Calculated properties

formula	symmetry	experiment	method	elastic shear modulus [GPa]	Young's modulus (Y) [GPa]
B1 Mn2 Tc1	Pnma	-	DFT-r2SCAN	117	287
L12 ScAl3	Pm-3m	shear modulus = 68 GPa (L1_2, 298 K), Young's modulus = 164.2 GPa (polycrystal, ultrasonic pulse echo)	DFT-PBEsol	75	177
Mg3 O4 V1	Cmm2	-	DFT-r2SCAN	125	302
As1 O3 Tl1	R-3	-	DFT-r2SCAN	23	55
B2 Be1 O4	I-4	-	DFT-r2SCAN	172	412
Lu3 Mn2 Si3	Cmcm	-	DFT-r2SCAN	73.6	175
Br1 H1 Ni1 S1	Pmn21	-	r²SCAN+rVV10	33	83
NbNiSi	Pnma	-	DFT-r2SCAN	104	270
Cu1 Mn1 Po2	P4/nmm	-	DFT-r2SCAN	8	21
Fe4 Mn1	Fmmm	-	DFT-r2SCAN	47	123
Mn2 Si1 Te4	Pnma	-	r²SCAN+rVV10	21	54
Fe1 S2 V1	C2/c	-	r²SCAN+rVV10	58	146
Fe1 Ti1 Zn1	P3m1	-	DFT-r2SCAN	68	173
B8 La1 Y1	P42/mnm	-	DFT-r2SCAN	154	359
Cr1 P1	Pnma	-	DFT-r2SCAN	93	205
Y2PtGeRu2O12	P312	-	r²SCAN+rVV10	69	183